Calculated properties

Formula  Space group  Theory  Remark  Result  experiment
Mg30SnSe32  Pm-3m  r²SCAN+rVV10  -  calculated band gap 0.7 eV  -
hexagonal Hf2Ta2B2C3  P-6m2, No. 187  r2SCAN  -  magnetic moment 0.0 μB per atom  -
monoclinic LiCuSb2S4  Pm, No. 6  HSE06  -  calculated band gap 1.3 eV  -
orthorhombic TiRuGe  Pnma, No. 62  r2SCAN  -  calculated band gap 0.0 eV  -
γ-Bi2MoO6  -  HSE06  -  calculated band gap 3.2 eV  band gap 2.68 eV (powder, UV-visible absorption edge)
hexagonal AcSi2(11-20) surface  P6/mmm, No. 191  r²SCAN+rVV10  -  surface energy 0.8 J/m²  -
orthorhombic BiO2  Pna2_1, No. 33  HSE06  -  calculated band gap 2.3 eV  BiO2 (C2/c): optical gap 2.0 eV (at an unstated temperature)
cubic NaCd26Se26At  F-43m, No. 216  HSEsol  -  magnetic moment 0.0 μB per atom  -
monoclinic Ta20C19  C2/m, No. 12  r2SCAN  -  magnetic moment 0.0 μB per atom  -
Hf5Ge3  P63/mcm  r2SCAN  -  calculated band gap 0.0 eV  band gap 0 eV (metallic, no gap)
rhombohedral Sr3(AsO4)2  R-3m, No. 166  r2SCAN  -  shear modulus 44 GPa; Young's modulus 115 GPa  -
trigonal CaTiTeO6(0001) surface  P312, No. 149  r2SCAN  may be polar  surface energy 2.1 J/m²  -